Calculated properties

DFT (PBEsol) gives Cd4Fe4CO (Pmmm, orthorhombic) a density of states within about 0.2 eV of the Fermi energy of 0.876 states/eV per atom, a spin polarization near EF of -66.93 % and a maximum local spin moment of 2.837 μB.
DFT (PBEsol) predicts that Sr2HfTiO6 (P4/mmm) (+3% biaxial strain in the (001) plane) has a strain along the (001) plane normal of -1.337 %.
PET-MAD-S 1.6 (machine-learned potential) gives ordered ZnS0.5Te0.5 (P3m1, trigonal) (ordering with P3m1 symmetry, 38% of pairs unlike) a V/N of 23.9 Å³/atom.
PET-OMat-S (machine-learned potential) gives In2Ga2AlAs5 (R3m, rhombohedral) (uniaxial [11-20] strain of +1%, laterally clamped) an E_strain of 0.787 meV atom⁻¹ and an applied uniaxial stress (σ > 0 for tension) of 0.965 GPa.
PET-MAD-S 1.6 (machine-learned potential) gives tetragonal K2SnCl6 (P4/mnc) (-1.5% uniaxial strain along [001]) a V/N of 27.9 Å³/atom. When unstrained K2SnCl6 (P4/mnc) is measured, the volume is 27.61 Å³/atom (diffraction).
r2SCAN meta-GGA predicts that Pb3CdSn2S6 (Cmmm, orthorhombic) has a formation energy from the elements of -0.57 eV/atom.
PBE+D3(BJ) gives MoSSe (P3m1, trigonal) a formation energy from the elements of -0.83 eV/atom.
DFT (PBE) predicts that Hf3Al3C5 (P63/mmc, hexagonal) ((10-10) in-plane biaxial strain of +2%) has a V/N of 12.4 Å³/atom.
DFT (PBEsol) gives TaWC2 (P4/mmm, tetragonal) a formation energy from the elements of -0.24 eV/atom.
DFT (PBE) gives a free-standing 2D crystal of Sn2Ge2Se5S3 (under an in-plane biaxial strain of -1.2%) a calculated band-gap energy of 0.38 eV.
DFT (PBE) predicts that half-Heusler IrMnSb (F-43m, cubic) ((111) in-plane biaxial strain of +2.25%) has a magnetic moment per atom of 1.10 μB/atom. Experiment gives unstrained IrMnSb (C1_b half-Heusler, F-43m) a saturation moment per atom of 1.27 μB.
r2SCAN meta-GGA predicts that Cd5S3SeTe (Imm2) (remark: doubtful) has a harmonic mean of the directional hole effective masses of 0.324 m0.
DFT (PBE) predicts that CaH12O6Br2 (P321, trigonal) has a harmonic mean of the directional hole effective masses of 1.328 m0.
DFT (PBEsol) predicts that AuNiO2 (P63/mmc, hexagonal) has a formation energy from the elements of -0.60 eV/atom.
DFT (PBE) gives YNbCS (R3m) (at 3 GPa) a calculated band-gap energy of 0.00 eV.
Stillinger-Weber (force field) gives Hg3ZnCdSeTe4 (Cm) (+0.8% biaxial strain in the (010) plane) a V/N of 31.7 Å³/atom.
DFT (PBE) predicts that Ru3PtTiSi5 (P4mm) has a ρ of 8.466 g/cm³, an avg. NN distance rNN of 2.566 Å, a unit-cell parameter a of 2.936 Å, a c of 15.63 Å and a mean bond length between the Ti site and its 14 nearest neighbours of 2.879 Å.
DFT (PBE) gives ordered CdS0.5Te0.5 (R3m, rhombohedral) (+2% axial strain in the [1-100] direction) a V/N of 31.6 Å³/atom.
SevenNet-l3i5 (machine-learned potential) gives Pb2ZrTiO6 (P4/mmm, tetragonal) a Voigt–Reuss–Hill shear modulus of 78.17 GPa, an aggregate Young's modulus Y (VRH) of 202.2 GPa, a C11 of 268.9 GPa, a C12 of 126.0 GPa, a C13 of 99.24 GPa and a C33 of 279.1 GPa. Experimentally, PbZr0.5Ti0.5O3 (alloy) has a shear modulus of 30 GPa (ceramic, sample possibly porous).
LAK gives BaSrZr2O6 (P4/mmm, tetragonal) a calculated band-gap energy of 3.89 eV.
PET-MAD-S 1.6 (machine-learned potential) predicts that ordered Si0.625Ge0.375 (P-43m, cubic) (at 1 gigapascals) has a lowest Γ-point phonon frequency excluding acoustic modes (imaginary reported as negative) of 110.0 cm⁻¹.
r2SCAN meta-GGA predicts that ordered Cd0.75Zn0.25O (C2/m, monoclinic) (remark: doubtful: it includes the strain energy of another functional's geometry) has a formation energy from the elements of -1.28 eV/atom.
r2SCAN meta-GGA predicts that antiperovskite Sr3SnO (Pm-3m) (-3% uniaxial strain along [110]) (remark: without LO-TO splitting) has a highest-frequency Γ mode without LO–TO splitting of 277 cm⁻¹.
PBE+D3(BJ) gives HfPtS2Se2 (Pm, monoclinic) ([010], [100] shear strain component = +6.75%) (remark: doubtful) an electron effective mass of 0.52 m0.
SevenNet-0 (machine-learned potential) predicts that InYAl2N4 (P-42m, tetragonal) has a bulk modulus B0 of 146 GPa.
DFT (PBEsol) gives IrPtNi2Si4 (Pm) (+2.4% biaxial strain in the (100) plane) a V/N of 13.7 Å³/atom.
DFT (PBEsol) gives Sr2HfPbO6 (C2/m) a V/N of 14.0 Å³/atom.
LAK gives TaMoN2 (P-3m1, trigonal) a V/N of 10.7 Å³/atom.
DFT (PBEsol) gives cubic perovskite AgMgF3 (in the NaMgF3 lattice) a bulk modulus B0 of 91 GPa.
EAM (force field) predicts that Fe3Co2 (C2/m) (remark: without LO-TO splitting) has a highest-frequency Γ mode without LO–TO splitting of 305 cm⁻¹.
vdW-DF-C09 gives CuZn2O3 (P3m1, trigonal) a lowest Γ-point phonon frequency excluding acoustic modes (imaginary reported as negative) of 64.77 cm⁻¹.
DFT (PBE) predicts that InGaN2 (R3m) has a ρ of 6.352 g/cm³, an avg. NN distance rNN of 2.016 Å, a unit-cell parameter a of 3.392 Å, a c of 16.73 Å and a mean bond length between the N site and its 4 nearest neighbours of 2.084 Å.